Calculated properties

r²SCAN gives B20 RuGe [P213] (uniaxial [111] strain of +2%) a volume of 14.5 Å³ per atom.
PET-MAD-S 1.6 (machine-learned potential) predicts that MgCd3S2Te2 [Amm2] has a volume of 29.4 Å³ per atom.
Experiment gives unstrained TiIr (P4/mmm) a volume of 15.21 Å³/atom (diffraction). HSE06 gives TiIr [Cmmm] (-0.75% biaxial strain in the (001) plane) a volume of 14.6 Å³ per atom.
r²SCAN predicts that MgScCu3Ag [R3m] has a volume of 15.5 Å³ per atom.